DFT results

Compound; Space group; System; Theory; Remark; Result; experiment
Al2VO4(PO4); C2; -; r2SCAN; -; high-frequency dielectric constant ε∞ (r2SCAN) 2.40; -
TiWTc2; Fm-3m, no. 225; -; r2SCAN; -; average energy of a set of vacancies 3.18 eV; -
HfNb2C2; R-3m, no. 166; -; r2SCAN; -; average volume per atom 13.5 A^3/atom; -
Cr2Zr2GeO12; Pbcn; -; r2SCAN; -; "calculated density 3.20 g/cc; energy above the convex hull of competing phases 35 meV atom⁻¹; cohesive energy 5.74 eV per atom"; -
ordered Hf0.875Zr0.125O2; P-1, no. 2; (11-3)-oriented surface; r2SCAN; -; ΔE_ads(NH3) at a metal/metalloid cation site -1.28 eV; -
KHg4In2; I4/mmm, no. 139; -; r2SCAN; -; average volume per atom 27.4 A^3/atom; -
SrZnO2 (strontium zincate); I-42d, no. 122; -; HSE06; -; calculated band gap 3.59 eV; SrZnO2 (Pnma): band gap = 3.95 eV (nanostructure, optical absorption edge)
BaTa2MoO6; P-62m, no. 189; (0001)-oriented surface; r2SCAN; may be polar; surface energy 1.38 J m⁻²; -
AlAsO4 (aluminum orthoarsenate); P-1, no. 2; -; a fit to the RPA's screening (on r2SCAN's bands); -; inverse screening length 1.42 Å⁻¹; -
K6MgTa2(PO4)6; P-3; -; r2SCAN+rVV10; -; net magnetic moment μ 0.00 μB per atom; -
MnP-type RhSb; -; -; r2SCAN; -; "calculated density 9.99 g/cc; energy above the convex hull of competing phases -53 meV atom⁻¹; cohesive energy 4.49 eV per atom; total DOS at the Fermi energy 0.37 per eV per atom"; density = 10.27 g/cm³ (X-ray density)
CoSbAs; P21/c, no. 14; -; HSE06; -; calculated minimum direct energy gap 0.67 eV; -
V3Fe3Si2; R-3m, no. 166; -; r2SCAN; -; "calculated density 6.48 g/cc; energy above the convex hull of competing phases 138 meV atom⁻¹; cohesive energy 4.94 eV per atom; total DOS at the Fermi energy 0.61 per eV per atom"; -
Cs2NaGaF6; Fm-3m, no. 225; (210)-oriented surface; r2SCAN; -; surface energy 0.44 J m⁻²; -
Na6TlTe2; P3m1, no. 156; -; r2SCAN+rVV10; -; average volume per atom 31.0 A^3/atom; -
V3Ni6Al; P21/m, no. 11; -; r2SCAN; -; "calculated density 7.76 g/cc; energy above the convex hull of competing phases 39 meV atom⁻¹; cohesive energy 4.82 eV per atom; total DOS at the Fermi energy 0.77 per eV per atom"; -